Simulation summary

Crystal, Space group, System, Theory, Remark, Result, experiment
RbPbIrH6, P3m1, -, PET-OMat-S (machine-learned potential), without LO-TO splitting, highest optical phonon frequency at Γ 2012 cm^-1, -
InAlGa2PSb3, Cm, -, PET-OMat-S (machine-learned potential), -, formation energy from the elements -0.16 eV atom⁻¹, -
InGaAl2P4, R3m, -, GGA-PBEsol, -, mean atomic volume 21.5 Å³/atom, -
TiWVC3, P3m1, +0.5% biaxial strain parallel to (10-10), TPSS, -, density of electronic states g(E) within roughly 0.2 eV on either side of the Fermi level 0.485 states/eV per atom, -
LiHfPtTl, F-43m, -, GGA-PBEsol, -, K_0 134 GPa, -
TiSnO4, I4_1md, -, GGA-PBEsol, -, mean atomic volume 11.3 Å³/atom, -
TiTaAl6, C2/m, -, PET-OMAD-S (machine-learned potential), -, G_H 86.36 GPa; Hill Young's modulus E_H 206.0 GPa; Poisson's ratio ν_H in the Hill approximation 0.193; aggregate compressional wave velocity V_P 6.600 km/s; polycrystalline transverse sound velocity 4.072 km/s; Debye temperature (elastic) 535.5 K, -
ZnSb2, I4122, -, PET-OMat-S (machine-learned potential), without LO-TO splitting, highest optical phonon frequency at Γ 153 cm^-1, -
Ge2MnTe4, C2/m, -, MACE-MPA-0 (machine-learned potential), -, mean atomic volume 27.6 Å³/atom, -
BeCdSi2As4, I-4, -, TPSSh, -, calculated lowest direct bandgap 1.796 eV, -
InGa3PSb3, P3m1, -, r²SCAN, -, unit-cell edge length a 4.281 Å; cell parameter along the c axis 14.20 Å; mass density 5.307 g cm⁻³; mean nearest-neighbour distance 2.606 Å; minimum distance from Sb to its nearest neighbors 2.634 Å; longest Sb bond length in the first coordination shell 2.743 Å, -
KAuSe2O8, P-1, -, r²SCAN, -, lowest ω_opt(Γ) (< 0 if imaginary) 57.73 cm^-1; static refractive index n(0) averaged over directions 1.714, -
CaAg3Ga2, Cmmm, -, MACE-MPA-0 (machine-learned potential), -, lowest ω_opt(Γ) (< 0 if imaginary) 26.55 cm^-1, -
TiGe2C3, P6_3mc, -, r²SCAN, -, mass density 5.131 g cm⁻³; mean nearest-neighbour distance 1.990 Å; unit-cell edge length a 3.257 Å; cell parameter along the c axis 16.14 Å; mean bond length between the Ge site and its 4 nearest neighbours 1.990 Å, -
silicon-III, -, -, r²SCAN, -, mean atomic volume 18.3 Å³/atom, volume = 18.26 Å³/atom (diffraction)
Ca4MgZnP2As2, Cm, -, GGA-PBEsol, -, electron band mass 0.33 mₑ, -